DFT results

Crystal & Space group & System & Theory & Remark & Magnetization M [μB/atom] & lab value \\
\hline
Co$_3$Ni$_5$ & P4/mmm & - & HSE12s & - & 1.3 & - \\
Mo$_2$IrO$_6$ & P$\bar{3}$m1 & at 5 GPa & r2SCAN+SOC & not the ground state & 0.4 & - \\
CoPd$_4$Ni$_2$Cu & P4mm & +1% biaxial strain in the (001) plane & r²SCAN & doubtful: the k-mesh, or the interpolation on it, may be too coarse & 0.6 & - \\
NbRuCo4 & F-43m & - & LDA & - & 0.5 & - \\
PuAu5 & P6/mmm & - & PBEsol & - & 1.0 & - \\
TaNi4 & R-3m & - & PBEsol & - & 0.3 & - \\
CoNi2Si2 & I4/mmm & on the lattice of WNi2Si2 & WC & - & 0.2 & - \\
LiMgPdSn-type CrFeCoGe & - & -0.8% biaxial strain in the (001) plane & LDA & - & 0.8 & unstrained CrFeCoGe (F-43m): saturation moment per atom 0.75 μB (polycrystal, 5 K, M(H) in a PPMS) \\
GdPdAl & P$\bar{6}$2m & - & PBEsol & - & 2.4 & - \\
LiLa$_2$FeO$_6$ & R$\bar{3}$ & - & LDA+U & not the ground state & 0.3 & - \\
Fe$_2$Pt$_7$ & P$\bar{3}$1m & +1.5% uniaxial strain along [0001], other dimensions held & MS2 & - & 1.0 & - \\
Pt$_3$Co$_3$Ni$_4$ & P3m1 & - & PBEsol & - & 0.9 & - \\
USb2 & Pnma & - & r²SCAN & - & 0.8 & - \\
Sc$_5$MnBi$_3$ & P6$_3$/mcm & - & PBE & - & 0.0 & - \\
Co6Sn5Al & Cmmm & spins ferromagnetic & r2SCAN+rVV10 & - & 0.4 & - \\
OsS$_2$I$_{12}$ & C2/m & - & HSE06 & - & 0.1 & - \\